First-principles data

With revPBE+D3, we obtain for MnBr2 (#164) (remark: D3 may have made this false) a mean atomic volume of 25 Å³/atom.
With BLYP, we obtain for spinel CdCr2S4 a Cr spin moment of 2.77 Bohr magnetons. Experimentally, it has an ordered moment of 3 μB (normal cubic spinel, single crystal, for Cr, 2 K, SQUID magnetometry).
With PBE0, we obtain for La3LuSe6 (#58) a lattice constant a of 14.728 Å, a b-axis lattice constant of 17.734 Å and a lattice parameter c of 4.179 Å. As measured, La3LuSe6 (Pnnm) has a = 14.62, b = 17.574, c = 4.154 Å (193 K, diffraction, on the paper's own axes).
Calculations on SrAuSi3 (#107) with r2SCAN+D3 yield a mean atomic volume of 19 Å³/atom.
Calculations on BaGa2Si2O8 (#15) with revPBE (remark: of the electrons alone, at long wavelengths) yield a refractive index (RI) of 1.68 and a birefringence of 0.0114.
With PET-OMat, harmonic, on a structure that the potential relaxed and DFT didn't, we obtain for Sn4As3 (#166) (remark: without LO-TO splitting) a highest phonon wavenumber at q = 0 (without LO–TO splitting) of 153 1/cm. In experiments on Sn4As3 (R3m), the highest zone-centre phonon is 178 cm⁻¹ (single crystal, polarized Raman).
With vdW-DF3-opt2, we obtain for Cs2W3O9(TeO3) (#173) a second-order elastic constant C33 of 54.9 GPa, a second-order elastic constant C44 of 22.4 GPa and a second-order elastic constant C66 of 50.8 GPa.
Calculations on CsSc(SeO3)2 (#62) with r2SCAN yield a formation energy per atom of -1.9 eV/atom.
With AM05, we obtain for IrS2 (#62) a lattice constant a of 19.712 Å, a b-axis lattice constant of 3.572 Å and a lattice parameter c of 5.600 Å. Measurements on it find a = 19.791, b = 3.567, c = 5.624 Å (diffraction, on the paper's own axes).
Calculations on orthorhombic OsB2 (#59) with revPBE+D3 yield a modulus of elasticity in shear (isotropic) of 189 GPa, an effective isotropic Young modulus Y of 477 GPa, an orientation-averaged Poisson's ratio of 0.262, a second-order elastic constant C11 of 584 GPa, a second-order elastic constant C12 of 190 GPa and a second-order elastic constant C13 of 128 GPa. When it is measured, the Young's modulus is 410 GPa.
Calculations on Pd2HfIn (Fm-3m) with PBEsol yield a mean atomic volume of 17 Å³/atom.
Calculations on L12 NbRh3 with r2SCAN0 yield a mean atomic volume of 14 Å³/atom. Measurements on NbRh3 (Pm-3m) find a volume of 14.34 Å³/atom (diffraction).